Computed values

Ti2PtNiSi2 (Pmn2_1), +0.75% biaxial strain parallel to (010) by DFT (PBEsol) => volume per atom 13.8 Å3/atom
Li2GaAlO4 (C2/m) by DFT (PBE) => volume per atom 8.7 Å3/atom
3R-silver cobaltite by MACE-MPA-0+D3(BJ) (machine-learned potential) => volume per atom 10.7 Å3/atom
inverse spinel MgGa2O4 (Imma) by SevenNet-l3i5 (machine-learned potential) => volume per atom 10.5 Å3/atom
NaCoZr2H11 (C2/m) by DFT-LDA => volume per atom 8.4 Å3/atom
Bi2O3 (bismuth sesquioxide) (Pn-3m) by TPSS => volume per atom 17.0 Å3/atom; vs experiment: volume 16.19 Å³/atom (diffraction)
CuGaSiO4 (Cc) by r2SCAN meta-GGA => volume per atom 11.3 Å3/atom
V3Pd20B6 (Fm-3m) by DFT (PBE) => volume per atom 13.3 Å3/atom
BaAl2TiO6 (R32) by r2SCAN meta-GGA => volume per atom 10.8 Å3/atom
CaCu3Ti4O12 (Im-3) by PET-OMat-S (machine-learned potential) => volume per atom 10.4 Å3/atom; vs experiment: volume 10.01 Å³/atom (diffraction)
HfGeTi2O8 (P422), P = 20 GPa by PET-OMat-S (machine-learned potential) => volume per atom 9.3 Å3/atom
In2Al4P3As3 (Cm) by r2SCAN meta-GGA => volume per atom 23.3 Å3/atom